Simulation summary

We ran evGW0 on CaAl2C2 [P-3m1] and found that its theoretical VBM–CBM gap is 1.96 eV.

When Ag₈PbMg₁₆CdGa₆S₃₂ [P222, #16] is calculated with r2SCANh, the theoretical VBM–CBM gap is 1.55 eV.

We ran DD-r2SCANH with spin-orbit coupling on Na₂₃In(CN₂)₁₂ [Cm, #8] and found that its theoretical VBM–CBM gap is 5.23 eV.

When Ca₂HfGeO₆ [P2₁/c, #14] is calculated with HSE06, the theoretical VBM–CBM gap is 6.29 eV.

We ran HSE06 on Sb4TeSe5 [P2/m] and found that its theoretical VBM–CBM gap is 0.46 eV.

When ZnGaSbTe [R3m, #160] is calculated with r2SCAN+rVV10, the theoretical VBM–CBM gap is 0.93 eV.

We ran HSE06 on La₃BiMgO₄ [I4mm, #107] and found that its theoretical VBM–CBM gap is 0.82 eV.

When Ti₃BN [C2/m, #12] is calculated with r²SCAN, the theoretical VBM–CBM gap is 0.00 eV.

When PbTi14Sn4TcO40 [P-1] is calculated with r²SCAN, the theoretical VBM–CBM gap is 1.15 eV.

We ran HSE06 on vacancy-ordered double perovskite cesium tellurium chloride [Fm3̄m, #225] and found that its theoretical VBM–CBM gap is 3.40 eV. In the lab, Cs2TeCl6 (Fm-3m) shows an optical gap of 2.51 eV (powder, optical absorption edge).

When beryllium telluride [P4₂/mnm, #136] is calculated with HSE06 with spin-orbit coupling, the theoretical VBM–CBM gap is 2.32 eV. Experimentally, BeTe (F-43m) has a band gap of 2.8 eV (indirect).

We ran DD-r2SCANH with spin-orbit coupling on ZnBe₄Se₅ [Cmc2₁, #36] and found that its theoretical VBM–CBM gap is 4.40 eV.

When Pb₂Zr₂O₇ [Fd3̄m, #227] is calculated with r²SCAN, the theoretical VBM–CBM gap is 0.00 eV.

We ran G0W0 with spin-orbit coupling on Zr₁₂O₂₃ [P1, #1] and found that its theoretical VBM–CBM gap is 2.51 eV.

When GdBS₃ [Pna2₁, #33] is calculated with HSE06, the theoretical VBM–CBM gap is 3.31 eV.

We ran HSE06 on TaMoTe₄ [Pmma, #51] and found that its theoretical VBM–CBM gap is 0.00 eV.

We ran an optimally tuned hybrid with spin-orbit coupling on Cu₂CdSiS₄ [Pc, #7] and found that its theoretical VBM–CBM gap is 2.77 eV. Experimentally, Cu2CdSiS4 (Pmn21) has a band gap of 2.52 eV (powder, UV/Vis/NIR diffuse reflectance).

When TiWMn2Fe2Si2 [I-42d] is calculated with HSE06, the theoretical VBM–CBM gap is 0.69 eV.

When Mg₂Nb₂O₇ [C2/m, #12] is calculated with HSE06, the theoretical VBM–CBM gap is 5.13 eV.

We ran GGA-PBEsol on Y2AcS4 [Cmcm] and found that its theoretical VBM–CBM gap is 0.00 eV.

When NaCu₅S₃ [P6₃22, #182] is calculated with HSE06, the theoretical VBM–CBM gap is 0.00 eV. In the lab, it shows an optical gap of 0.49 eV (hydrothermally synthesised, diffuse reflectance).

When MgIn2Te4 [P-42c] is calculated with HSE06, the theoretical VBM–CBM gap is 1.62 eV.

When vanadium monoxide [Pmmn, #59] is calculated with r²SCAN, the theoretical VBM–CBM gap is 1.57 eV.

We ran r²SCAN on NbAs [I41md] and found that its theoretical VBM–CBM gap is 0.00 eV. Experiment gives it a band gap of 0 eV (metallic, no gap).

When RbIn9As8Te2 [P-4m2] is calculated with HSE06, the theoretical VBM–CBM gap is 0.50 eV.

When Sr₂₃CdSi₈O₄₀ [P4, #75] is calculated with HSE06, the theoretical VBM–CBM gap is 4.99 eV.

When Cs₂Mg₂₄Te₂₅ [I4̄m2, #119] is calculated with HSE06, the theoretical VBM–CBM gap is 2.43 eV.

When CdSb2O6 [P2] is calculated with HSE06, the theoretical VBM–CBM gap is 2.43 eV. In the lab, CdSb2O6 (P-31m) shows an optical gap of 3.48 eV (at an unstated temperature, from a diffuse-reflectance Tauc plot, on a powder).

When lithium perrhenate [Cmcm, #63] is calculated with HSE06, the theoretical VBM–CBM gap is 5.69 eV.

We ran r²SCAN on Lu₇AgGe₄O₂₀ [P1, #1] and found that its theoretical VBM–CBM gap is 0.77 eV.

We ran HSE06 on Hg9O2F14 [P-3] and found that its theoretical VBM–CBM gap is 2.06 eV.

We ran HSE06 on NaNbS6 [Cc] and found that its theoretical VBM–CBM gap is 2.47 eV.